| Formula | Symmetry | System | Method | Remark | Result | measured |
|---|---|---|---|---|---|---|
| AgZnInS$_3$ | Cm, #8 | - | evGW0@r²SCAN | - | calculated direct gap E$_g$,dir 1.641 eV | - |
| LaCuO$_2$ | Pmma, #51 | - | PBEsol | - | lowest zone-center optical phonon frequency (negative if imaginary) -90.89 1/cm | - |
| RbLiSe | P4/nmm, #129 | - | HSE06 | - | calculated band gap E$_g$ 3.44 eV | - |
| MgCdHg2Se4 | Pm | - | r²SCAN | - | lowest zone-center optical phonon frequency (negative if imaginary) 19.93 1/cm | - |
| K3Na2AgTe3 | Amm2 | - | SevenNet-l3i5 (machine-learned potential) | - | cell volume per atom 33.1 Å³ per atom | - |
| Ba$_3$As$_5$PN$_8$O$_6$ | P1, #1 | - | PBEsol | doubtful: the cell isn't fully relaxed | bulk modulus B 73 GPa | - |
| Al5N2P2Sb | R3m | +0.75% uniaxial strain along [11-20] | HSE12s | doubtful | density of states N(E) averaged over approximately E$_F$ ± 0.2 eV 0.154 states/eV per atom | - |
| Ti$_2$CuPtGa$_2$ | P$\bar{6}$m2, #187 | - | HSE06 | - | calculated band gap E$_g$ 0.00 eV | - |
| brownmillerite Sr$_2$In$_2$O$_5$ | Ima2, #46 | biaxially strained by +2.4% in the (100) plane, cell otherwise fixed | mBJ | - | calculated band gap E$_g$ 2.66 eV | - |
| ZrFeRhGa | F$\bar{4}$3m, #216 | +1.5% (001) biaxial strain | MACE-MPA-0 (machine-learned potential) | - | cell volume per atom 15.3 Å³ per atom | - |
| BaSe$_2$S | P$\bar{4}$2$_1$m, #113 | under uniaxial strain of -3% in the [100] direction | mBEEF | - | energy difference ΔE with respect to the unstrained lattice 2.044 meV/atom; tension-positive uniaxial stress -0.731 GPa | - |
| sodium metaborate | C2/c, #15 | - | PBEsol0 | - | calculated direct gap E$_g$,dir 7.495 eV | - |
| TiVC | P2$_1$/m, #11 | - | GAM | - | calculated band gap E$_g$ 0.00 eV | - |
| HfZrRu$_2$Sn$_2$ | P$\bar{4}$m2, #115 | - | PBEsol | - | density of states N(E) averaged over approximately E$_F$ ± 0.2 eV 1.548 states/eV per atom | - |
| C11b molybdenum digermanide | - | under uniaxial strain of +1.6% in the [001] direction | HSEsol | - | lowest zone-center optical phonon frequency (negative if imaginary) 197.7 1/cm | - |
| Ca$_4$Si$_2$Se$_7$S | Pm, #6 | -0.8% (100) biaxial strain | PET-OMAD-S+D3(BJ) (machine-learned potential) | - | cell volume per atom 23.0 Å³ per atom | - |
| Na2CuSbS4 | I-42m | - | PBEsol | doubtful | hole conductivity effective mass (directional harmonic mean) 0.792 m_0 | - |
| Zr$_5$Ru$_3$ | P4/mmm, #123 | cell parameters taken from Ti$_5$Ru$_3$ | LDA | - | density of states N(E) averaged over approximately E$_F$ ± 0.2 eV 0.521 states/eV per atom | - |
| rock salt yttrium nitride | - | under uniaxial strain of +3% in the [001] direction | HSE06 | - | cell volume per atom 14.8 Å³ per atom | unstrained YN (Fm-3m): volume 14.50 Å³/atom (diffraction) |
| HfNb$_3$S$_6$ | R$\bar{3}$, #148 | - | PBEsol | - | lowest zone-center optical phonon frequency (negative if imaginary) 74.57 1/cm | - |
| TaPt$_6$Al | P4/mmm, #123 | - | r²SCAN | - | density of states N(E) averaged over approximately E$_F$ ± 0.2 eV 0.183 states/eV per atom | - |
| YNi3Ga2 | Cmmm | - | HSE06 | doubtful: it includes the strain energy of another functional's geometry | heat of formation -0.55 eV/atom | - |
| ZrTi$_2$N | Cmmm, #65 | - | SevenNet-l3i5 (machine-learned potential) | - | bulk modulus B 115 GPa | - |
| Zr$_2$Cu$_2$GaAl | P$\bar{6}$m2, #187 | - | HISS | - | calculated band gap E$_g$ 0.00 eV | - |
| Rb$_2$MnI$_4$ | I4/mmm, #139 | -2.25% (001) biaxial strain | r²SCAN | - | magnetization M 0.00 μ_B/atom | - |
| SrCa2Se3 | P-3m1 | - | HSE06 | - | calculated band gap E$_g$ 3.00 eV | - |
| MgZn$_2$F$_6$ | P$\bar{3}$1m, #162 | at 4 GPa | vdW-DF-cx | - | cell volume per atom 11.1 Å³ per atom | - |
| Na$_2$GeSeTe | P2$_1$/m, #11 | - | PBEsol | - | lowest zone-center optical phonon frequency (negative if imaginary) 40.23 1/cm | - |
| ordered Nb$_{0.5}$Ta$_{0.5}$C | R$\bar{3}$m, #166 | - | LDA | - | density of states N(E) averaged over approximately E$_F$ ± 0.2 eV 0.334 states/eV per atom; mean Fermi velocity ⟨v$_F$⟩ 7.576 10⁵ m/s | - |
| hafnium silicate | I4$_1$/amd, #141 | - | PBEsol | - | cell volume per atom 10.7 Å³ per atom | volume 10.73 Å³/atom (diffraction) |
| Ta$_2$Ir | I4/mmm, #139 | - | LDA | - | heat of formation -0.33 eV/atom | - |
| NbRhNi$_4$ | F$\bar{4}$3m, #216 | - | PET-OMat-S (machine-learned potential) | - | cell volume per atom 12.3 Å³ per atom | - |